Calculated properties

Task: estimate the DFT-r2SCAN result for gamma′-Ni₃Al (Pm3̄m).
Answer: compression modulus 203 GPa
When it is measured, the bulk modulus is 174 GPa.

Task: estimate the DFT-r2SCAN result for tetragonal Na₂TiO₃ (I4₁22).
Answer: V/N 14.1 A^3/atom

Task: estimate the DFT-r2SCAN result for tetragonal Li₅MnN₄ (P4̄2m).
Answer: E_f -0.35 eV/atom

Q: What does DFT-HSE06 give for orthorhombic MoPO₄ (Cmcm)?
A: The V/N is 11.7 A^3/atom.

Task: estimate the DFT-r2SCAN result for SmAgPb (P63mc).
Answer: V/N 25.6 A^3/atom

Task: estimate the r²SCAN+rVV10 result for rhombohedral BaZrN₂ (R3̄m).
Answer: density ρ 6.75 g/cm^3, energy relative to competing phases 165 meV/atom and cohesive energy 5.88 eV/atom

Task: estimate the r²SCAN+rVV10 result for orthorhombic TlV₂O₄(IO₃)₃ (Ima2).
Answer: E_f -1.20 eV/atom

Task: estimate the DFT-r2SCAN result for rhombohedral GdSn₅P₄ (R3̄m) (remark: the magnetic order is undecided).
Answer: largest site-resolved magnetic moment 7.07 μB, saturation magnetization 0.00 T, magnitude of the spin polarization at the Fermi level 0.0 % and energy of the lowest non-ferromagnetic order relative to the ferromagnetic state 0.0 meV per magnetic atom

Q: What does r²SCAN+U give for monoclinic Li₃CoF₆ (C2/m)?
A: The density ρ is 3.09 g/cm^3 and the energy relative to competing phases is 11 meV/atom.

Q: What does PBE0 give for cubic perovskite RbHgF₃?
A: The magnetization M is 0.00 Bohr magnetons per atom.

Q: What does DFT-r2SCAN give for monoclinic Sr₃Ge₄O₅Se₆ (Cm)?
A: The E_f is -1.63 eV/atom.

Task: estimate the DFT-HSE06 result for hexagonal CsVBr₃ (P6₃/mmc).
Answer: magnetization M 0.00 Bohr magnetons per atom

Task: estimate the DFT-r2SCAN result for tetragonal LaNbO₄ (I4₁/a).
Answer: E_f -3.42 eV/atom

Q: What does DFT-PBE give for rhombohedral LaRh₃CdS₂ (R3̄m)?
A: The E_f is -0.81 eV/atom.

Task: estimate the DFT-r2SCAN result for cubic AlVO₄ (F4̄3m).
Answer: density ρ 1.88 g/cm^3, energy relative to competing phases 40 meV/atom and cohesive energy 6.09 eV/atom

Q: What does PBE0 give for orthorhombic LiLuO₂ (Pmmn)?
A: The magnetization M is 0.00 Bohr magnetons per atom.

Q: What does DFT-r2SCAN give for monoclinic Li₂CO₃?
A: The ε∞ (r2SCAN) is 2.34.

Q: What does DFT-PBE give for cubic Hf₄Ir₃ (I4̄3d)?
A: The E_f is -0.63 eV/atom.

Task: estimate the DFT-r2SCAN result for LaIn2 (Imma).
Answer: E_f -0.67 eV/atom

Task: estimate the DFT-r2SCAN result for calcium ferrite-type MgAl₂O₄.
Answer: V/N 8.6 A^3/atom
In experiments on MgAl2O4 (Fd-3m), the volume is 9.42 Å³/atom (diffraction).

Q: What does DFT-r2SCAN give for tetragonal FrCs₂AgAt₄ (I4̄2m)?
A: The E_f is -1.20 eV/atom.

Task: estimate the r²SCAN+rVV10 result for orthorhombic NaMn₃O₆ (Cmcm).
Answer: calculated band-gap energy 0.69 eV

Q: What does DFT-r2SCAN give for tetragonal BeH₂ (I4̄2d)?
A: The magnetization M is 0.00 Bohr magnetons per atom.

Q: What does DFT-r2SCAN give for tetragonal SrIr₂Sn₂ (P4/nmm)?
A: The calculated band-gap energy is 0.00 eV.